First-principles data

* Ti5VC6 (space group C2/m), compare: elements: DFT (LDA) volume V calculated within the local density approximation (LDA) 9.46 A^3/atom, LDA-calculated formation enthalpy ΔHf at 0 K -0.875 eV per atom
* Sc4NiCd (space group F-43m), compare: elements: DFT (LDA) volume V calculated within the local density approximation (LDA) 19.28 A^3/atom, LDA-calculated formation enthalpy ΔHf at 0 K -0.345 eV per atom, largest atomic magnetic moment in the local density approximation 0.00 μ_B
* wurtzite-stannite Cu2MgSiSe4, compare: mixture: DFT (LDA) volume V calculated within the local density approximation (LDA) 20.91 A^3/atom, LDA-calculated formation enthalpy ΔHf at 0 K -0.524 eV per atom; vs measured: volume = 21.98 Å³/atom (293 K, diffraction)
* Pr2CoAl4Si2 (space group I4/mmm), compare: mixture: DFT (LDA) (remark: 4f levels left out) volume V calculated within the local density approximation (LDA) 18.36 A^3/atom, LDA-calculated formation enthalpy ΔHf at 0 K -0.628 eV per atom
* WMnPt6 (space group P4/mmm), compare: mixture: DFT (LDA) volume V calculated within the local density approximation (LDA) 14.49 A^3/atom, LDA-calculated formation enthalpy ΔHf at 0 K -0.228 eV per atom, largest atomic magnetic moment in the local density approximation 3.32 μ_B
* Hf5BN4 (space group I4/m), compare: mixture: DFT (LDA) volume V calculated within the local density approximation (LDA) 11.55 A^3/atom, LDA-calculated formation enthalpy ΔHf at 0 K -1.856 eV per atom
* Ta4N5 (space group I4/m), compare: mixture: DFT (LDA) volume V calculated within the local density approximation (LDA) 10.81 A^3/atom, LDA-calculated formation enthalpy ΔHf at 0 K -1.475 eV per atom
* Ti2GeSi (space group P21/m), compare: elements: DFT (LDA) volume V calculated within the local density approximation (LDA) 14.65 A^3/atom, LDA-calculated formation enthalpy ΔHf at 0 K -0.774 eV per atom
* CaRhSb (space group Pnma), compare: mixture: DFT (LDA) volume V calculated within the local density approximation (LDA) 20.47 A^3/atom, LDA-calculated formation enthalpy ΔHf at 0 K -0.869 eV per atom
* Cu2GeTe3 (space group Imm2), compare: mixture: DFT (LDA) volume V calculated within the local density approximation (LDA) 25.37 A^3/atom, LDA-calculated formation enthalpy ΔHf at 0 K -0.044 eV per atom; vs measured: Cu2GeTe3 (phase not stated): formation enthalpy = -92 kJ/mol (298 K, EMF)
* Ca3Ag5 (space group P-62m), compare: mixture: DFT (LDA) volume V calculated within the local density approximation (LDA) 21.96 A^3/atom, LDA-calculated formation enthalpy ΔHf at 0 K -0.291 eV per atom
* TiTaRu2 (space group Fm-3m), compare: mixture: DFT (LDA) volume V calculated within the local density approximation (LDA) 14.50 A^3/atom, LDA-calculated formation enthalpy ΔHf at 0 K -0.525 eV per atom
* Ti5NbC4 (space group C2/m), compare: mixture: DFT (LDA) volume V calculated within the local density approximation (LDA) 11.75 A^3/atom, LDA-calculated formation enthalpy ΔHf at 0 K -0.763 eV per atom, largest atomic magnetic moment in the local density approximation 0.00 μ_B
* Ga2Hf5N3 (space group R-3m), compare: mixture: DFT (LDA) volume V calculated within the local density approximation (LDA) 14.00 A^3/atom, LDA-calculated formation enthalpy ΔHf at 0 K -1.486 eV per atom